Simulation summary

MoTeO4 (space group Cmmm, No. 65); DFT-PBEsol (remark: doubtful); maximum atom-resolved spin moment: 1.646 Bohr magnetons
ReSSe (space group R3m); LAK; calculated bandgap: 0.00 eV; vs experiment: ReSSe (alloy, P-1): optical gap 1.39 eV (exciton peak in optical absorption)
NaBaTiBiO6 (space group F-43m); MACE-MPA-0 (machine-learned potential); isotropic shear modulus μ (Hill approximation): 74.20 GPa; Hill Young's modulus E_H: 186.2 GPa; elastic constant C11: 247.8 GPa; elastic constant C12: 66.15 GPa; elastic constant C44: 64.81 GPa; Voigt-Reuss-Hill Poisson ratio ν_VRH: 0.255
LuSc2N3 (space group Immm); WC; E_f: -2.28 eV atom⁻¹
InGa4AlP6 (space group R3), +2% biaxial strain in the (0001) plane; HSE06@PBE; calculated minimum vertical band gap: 1.730 eV
ordered Zr0.75Ti0.25N (space group Pm-3m, No. 221); WC; N(E) within ~0.2 eV of E_F: 0.387 states/eV per atom
Ni2CoCu3P3 (space group Amm2, No. 38); DFT-PBE; mass per unit volume: 7.097 g/cm³; mean NN distance: 2.303 angstrom; unit-cell parameter a: 3.538 angstrom; lattice constant b: 10.27 angstrom; c lattice constant: 5.923 angstrom; average distance from the Cu site to its 11 nearest neighbors: 2.627 angstrom
ZrSeTe (space group P63mc); rVV10; isotropic shear modulus μ (Hill approximation): 13.68 GPa; Hill Young's modulus E_H: 36.12 GPa; elastic constant C11: 88.60 GPa; elastic constant C12: 34.01 GPa; elastic constant C13: 14.18 GPa; elastic constant C33: 36.63 GPa